DFT results

Calculations on KLiPbF6 [P-31c] with r2SCAN yield a formation energy of -2.61 eV per atom. Calculations on intermetallic GdPdIn [P-62m] with r2SCAN yield a formation energy of -0.86 eV per atom. With r2SCAN, we obtain for potassium sodium aluminum oxide (K2NaAlO3) [Cmme] a formation energy of -2.22 eV per atom. Calculations on intermetallic V3Ni2Ir3 [Immm] with r2SCAN yield a formation energy of -0.40 eV per atom. With r2SCAN, we obtain for europium palladium phosphide (Eu3Pd4P4) [Pmmm] a formation energy of -1.12 eV per atom. With r²SCAN+rVV10, we obtain for cesium lanthanum yttrium selenide (Cs2LaYSe4) [P2/m] a formation energy of -2.06 eV per atom. Calculations on Ba2Pt4InSn3 [P-4m2] with r2SCAN yield a formation energy of -0.85 eV per atom. With r2SCAN, we obtain for Mg3Ti2O7 [Cmc21] a formation energy of -3.12 eV per atom. With r2SCAN, we obtain for intermetallic Y5Pt6 [Cmmm] a formation energy of -1.27 eV per atom. Calculations on intermetallic RhPt8Al2 [C2/m] with r2SCAN yield a formation energy of -0.48 eV per atom. Calculations on Mg2MnPd3 [C2/m] with r2SCAN yield a formation energy of -0.64 eV per atom. Calculations on barium gold silicide (BaAu4Si) [Cmcm] with r2SCAN yield a formation energy of -0.43 eV per atom. Calculations on potassium lithium neodymium fluoride (K5Li2NdF10) [Pnma] with r2SCAN yield a formation energy of -3.35 eV per atom. With r²SCAN+U, we obtain for sodium neptunium bromide (NaNpBr4) [Imma] a formation energy of -1.87 eV per atom. With r²SCAN+rVV10, we obtain for thallium copper mercury bromide (TlCu2HgBr6) [R-3] a formation energy of -0.47 eV per atom. With r2SCAN, we obtain for Ho(SO4)(OH) [P21/c] a formation energy of -2.31 eV per atom. Calculations on NbVW4 [P4/mmm] with r2SCAN yield a formation energy of -0.07 eV per atom. With r2SCAN, we obtain for intermetallic Mg3RhZn [Pmmn] a formation energy of -0.28 eV per atom. With r²SCAN+rVV10, we obtain for sodium beryllium bromide (Na4BeBr6) [Cc] a formation energy of -1.57 eV per atom. With r²SCAN+rVV10, we obtain for Cs2LiRhCl6 [P-3m1] a formation energy of -1.82 eV per atom. Calculations on Ca4CdO5 [I4/m] with r2SCAN yield a formation energy of -2.84 eV per atom. With r²SCAN+rVV10, we obtain for Sr6Sb2N [P21/c] a formation energy of -0.91 eV per atom. Calculations on B2 ScRh with r2SCAN yield a formation energy of -1.07 eV per atom. Measurements on it find a formation enthalpy of -189 kJ/mol. Calculations on manganese titanium antimonide (Mn2TiSb) [Fm-3m] with r2SCAN yield a formation energy of -0.23 eV per atom. Calculations on Tl3I2Cl [C2/c] with r²SCAN+rVV10 yield a formation energy of -0.85 eV per atom. With r²SCAN+rVV10, we obtain for sodium lead protactinium chloride (Na2PbPaCl8) [P2/m] a formation energy of -1.99 eV per atom. With r2SCAN, we obtain for intermetallic TaNiRuZn [I-4m2] a formation energy of -0.31 eV per atom. With r²SCAN+rVV10, we obtain for BaMgS2 [Cmcm] a formation energy of -2.05 eV per atom. Calculations on calcium magnesium bromide (Ca5MgBr12) [C2/m] with r²SCAN+rVV10 yield a formation energy of -2.19 eV per atom. Calculations on intermetallic RhPdAl [I4mm] with r2SCAN yield a formation energy of -0.72 eV per atom. Calculations on Nb5SnGe2 [I4/mcm] with r2SCAN yield a formation energy of -0.44 eV per atom. Calculations on In2GeF6 [P-3m1] with r2SCAN yield a formation energy of -2.33 eV per atom.